Calculated properties

r²SCAN run on Co2Al3 [P-3m1], -2% biaxial strain in the (11-20) plane finished: out-of-plane strain normal to (11-20) = 1.290 %
r2SCAN+rVV10 run on ordered HfSi0.5Ge0.5O4 [Cmmm, no. 65] finished: conduction-band effective mass = 0.43 m_e
PBEsol run on Hg5ZnSe3Te3 [P3m1, no. 156] finished: calculated band gap E_g = 0.00 eV
SCAN run on Mn2B [I4/mcm, no. 140], 6 GPa finished: calculated band gap E_g = 0.00 eV; vs measured: Mn2B (phase not stated) at ambient pressure: band gap 0 eV (a metal, no gap)
PET-OMAD-S (machine-learned potential) run on ordered Ba0.5Ca0.5Te [P4/mmm, no. 123] finished: compression modulus = 37 GPa
LDA run on UCo4Sn [F-43m, no. 216] finished: ΔH_f = -0.15 eV/atom
LDA+SOC run on Bi2RuScO6 [P4/mmm, no. 123] finished: density of states within about 0.2 eV of the Fermi energy = 0.577 states/eV per atom, largest local magnetic moment (spin contribution) = 0.038 μB
HSE06 run on ordered InCuHfSe2.5S0.5 [Pm, no. 6] finished: calculated E_g (direct) = 0.929 eV
MACE-MPA-0+D3(BJ) (machine-learned potential) run on BaRhO6Br [P312, no. 149] finished: shear modulus (VRH average) = 19.07 GPa, Hill-averaged Young's modulus = 51.91 GPa, elastic constant C11 = 95.81 GPa, elastic constant C12 = 63.71 GPa, elastic constant C13 = 35.16 GPa, elastic constant C33 = 103.4 GPa
vdW-DF-cx run on ZrNi2Si3 [I4/mmm] finished: density of states within about 0.4 eV of the Fermi energy = 0.382 states/eV per atom
PBEsol run on KNbS3 [Amm2, no. 38], uniaxially strained by -2.4% along [001] (remark: doubtful: the k-mesh, or the interpolation on it, may be too coarse) finished: E_strain = 1.709 meV/atom
HSE06 run on NbRuN [P4/nmm, no. 129] finished: compression modulus = 316 GPa
DD-PBE0 run on C5FeO5 [C2/c, no. 15] finished: calculated E_g (direct) = 6.934 eV
r2SCAN+D3(BJ) run on CH2ClI [Pna2_1, no. 33], 2 GPa finished: unit cell dimension a = 7.864 Å, b lattice parameter = 4.055 Å, cell length c = 21.24 Å, mass density = 3.459 g/cc, average distance from each atom to its closest neighbor = 1.432 Å, shortest Cl nearest-neighbour distance = 1.761 Å; vs measured: CH2ClI (Pna21): a = 7.967, b = 4.87, c = 21.351 Å (180 K, diffraction, on the paper's own axes)
PET-MAD-S 1.6 (machine-learned potential) run on K6Na6BiP3 [Cm] (remark: without LO-TO splitting) finished: highest phonon wavenumber at q = 0 (without LO–TO splitting) = 209 1/cm
sX-LDA run on Zr2VSSe5 [P3m1, no. 156] finished: magnetic moment = 0.12 Bohr magnetons per atom
SevenNet-0 (machine-learned potential) run on NiCu6Zn [P4/mmm, no. 123] finished: compression modulus = 138 GPa
PBEsol run on Sc2Cu2Al2InSn [Cmmm, no. 65], +2.25% (100) biaxial strain (remark: doubtful) finished: E_strain = 8.141 meV/atom
LDA run on CdSn2Se3 [I4/mmm, no. 139] finished: volume = 24.3 Å³ per atom
PET-OMat-S (machine-learned potential) run on ordered Ag2Sn0.5Si0.5S3 [Cm, no. 8] finished: shear modulus (VRH average) = 13.78 GPa, Hill-averaged Young's modulus = 37.81 GPa, Poisson's ratio (Hill) = 0.372, speed of sound (longitudinal, polycrystalline) = 3.848 km/s, transverse acoustic velocity v_T in polycrystalline form = 1.737 km/s, Θ_D (elastic) = 204.1 K
EAM (force field) run on TaCo6Al5 [Cmmm, no. 65] (remark: without LO-TO splitting) finished: highest phonon wavenumber at q = 0 (without LO–TO splitting) = 322 1/cm
r²SCAN run on FrRbNaSb [P-3m1, no. 164] finished: shear modulus (VRH average) = 7.04 GPa, Hill-averaged Young's modulus = 17.51 GPa, elastic constant C11 = 25.30 GPa, elastic constant C12 = 8.41 GPa, elastic constant C13 = 7.57 GPa
optB86b-vdW run on YCo2Mg3 [P6/mmm] finished: ΔH_f = 0.12 eV/atom
HSE06 run on ordered Cs1.5Rb1.5Bi [P3m1, no. 156], +1.6% equibiaxial strain in (0001), other strain components zero finished: average distance from each atom to its closest neighbor = 3.905 Å, shortest Cs nearest-neighbour distance = 3.942 Å, longest Cs bond length in the first coordination shell = 4.367 Å